Computed values

compound, symmetry, system, experiment, functional, remark, result
Cd2RuZn3 intermetallic, R-3m, -, -, HSE06 hybrid DFT, -, density of states within about 0.4 eV of the Fermi energy 0.306 states/eV per atom; Γ-point frequency of the computational cell's topmost phonon branch 288.2 cm⁻¹
2H-BaNiO3, -, +1.5% biaxial strain in the (10-10) plane, -, r2SCAN meta-GGA, without LO-TO splitting, highest Γ-point phonon frequency 637 cm⁻¹
barium strontium indium oxide (Ba2SrInO), P4/mmm, -, -, MACE-MPA-0 (machine-learned potential), -, second-order elastic constant C44 29.79 GPa; isotropic Poisson ratio (VRH) 0.243; v_L (polycrystal) 3.507 km/s; polycrystalline shear wave velocity 2.043 km/s; Debye characteristic temperature from elastic data 211.9 K
gold boride (AuB), P-3m1, on the lattice of PtB, -, r2SCAN meta-GGA, -, average nearest-neighbor distance 1.976 angstrom; average distance from the Au site to its 4 nearest neighbors 2.283 angstrom
ZrTiGe2O8, Immm, -, -, DFT (PBEsol), doubtful: two programs disagree under PBEsol, total (electronic + ionic) dielectric constant 41.9
PbSiGe4, Cc, -, -, DFT (PBEsol), -, bulk modulus 60 GPa
Au2Ag5 intermetallic, C2/m, -, -, PET-OMat-S (machine-learned potential), without LO-TO splitting, highest Γ-point phonon frequency 145 cm⁻¹
TaRu3Al2 intermetallic, P4/mmm, on the lattice of TaRu3In2, -, r2SCAN meta-GGA, -, density of states within about 0.2 eV of the Fermi energy 0.402 states/eV per atom
MnFe2Pb3 intermetallic, Cmmm, -, -, DFT (PBEsol), -, density of states within about 0.2 eV of the Fermi energy 0.751 states/eV per atom; near-E_F spin polarization 9.27 %; isotropic shear modulus μ (Hill approximation) 45.36 GPa; E_Hill 114.6 GPa; maximum site-projected spin moment 2.776 μB; isotropic Poisson ratio (VRH) 0.263
Ga3BNAs3, Cm, -, -, MACE-MPA-0 (machine-learned potential), -, formation energy from the elements -0.06 eV/atom
In4AlAs5, I-4, -, -, DFT (PBEsol), -, "lowest ω_opt(Γ) (< 0 if imaginary) 59.49 cm⁻¹; κ_l,avg (300 K) 12.63 W/mK; 300 K lattice thermal conductivity (LTC) transverse to the c axis 12.79 W/mK; κ_L,c(300 K) 12.31 W/mK; mean κ_lat of the monoisotopic crystal at T = 300 K 12.64 W/mK"
MnP-type PdSi, -, -3.6% uniaxial strain along [001], "PdSi (Pnma): a = 5.65, b = 3.4, c = 6.15 Å (powder, X-ray diffraction, on the paper's own axes); unstrained PdSi (Pnma): density 7.69 g/cm³", r2SCAN meta-GGA, -, lattice parameter a 5.571 angstrom; unit cell dimension b 3.559 angstrom; unit-cell parameter c 5.918 angstrom; theoretical density 7.614 g/cm^3; average nearest-neighbor distance 2.427 angstrom; smallest first-neighbour distance of palladium 2.427 angstrom
hafnium tantalum silicide (HfTaSi), P4/nmm, -, -, DFT (PBEsol), -, density of states within about 0.2 eV of the Fermi energy 0.410 states/eV per atom; direction-averaged Drude plasma frequency 4.279 eV; ab-plane unscreened plasma frequency 4.848 eV; intraband plasma frequency ω_p (E ∥ c) 2.817 eV; direction-averaged ρλ 16.57 10⁻¹⁶ Ω m²; ρλ perpendicular to the c-axis 13.53 10⁻¹⁶ Ω m²
rubidium cesium scandium sulfide (RbCsSc2S4), P-6m2, -, -, WC, -, conduction-band effective mass 0.58 mₑ
tantalum vanadium aluminum nitride (Ta2VAlN2), P4/nmm, -, -, DFT-LDA, -, formation energy from the elements -0.95 eV/atom
SbS2, C2/m, -1% biaxial strain in the (001) plane, -, rVV10, -, volume 24.0 Å³/atom
La3YLu2Se3S3, Cm, -, -, DFT (PBEsol), -, density of states within about 0.4 eV of the Fermi energy 0.456 states/eV per atom; isotropic shear modulus μ (Hill approximation) 43.06 GPa; E_Hill 111.1 GPa; Γ-point frequency of the computational cell's topmost phonon branch 300.9 cm⁻¹; alloy formation enthalpy from the R3m parent compounds LaYSeS and LaLuSeS 1.250 meV/atom; isotropic Poisson ratio (VRH) 0.290
Ca2Mg3Ga intermetallic, R-3m, -, -, HSE03, -, density of states within about 0.4 eV of the Fermi energy 0.528 states/eV per atom
LaHf2Ga2, I4/mmm, -, -, HSE06 hybrid DFT, -, density of states within about 0.2 eV of the Fermi energy 0.788 states/eV per atom
RuNi2Cu intermetallic, P-6m2, -1.5% uniaxial strain along [1-100], -, MACE-MPA-0 (machine-learned potential), -, volume 12.0 Å³/atom
Zr2Ti2GeSi, P4mm, -, -, PET-OMat-S (machine-learned potential), -, lowest ω_opt(Γ) (< 0 if imaginary) 123.4 cm⁻¹
BaCaGe2O6, Fm-3m, -, -, r2SCAN meta-GGA, -, lowest ω_opt(Γ) (< 0 if imaginary) -136.9 cm⁻¹
MgZr2Rh3, P4/mmm, on the lattice of MgTi2Rh3, -, DFT (PBEsol), -, c-axis resistivity scaling figure of merit (ρ_0λ) 11.40 10⁻¹⁶ Ω m²
Fe2CoZn intermetallic, P4mm, -, -, PET-OMat-S (machine-learned potential), doubtful: it relaxed to a cell whose proportions differ from the given one's by over 8%, second-order elastic constant C44 96.29 GPa; isotropic Poisson ratio (VRH) 0.359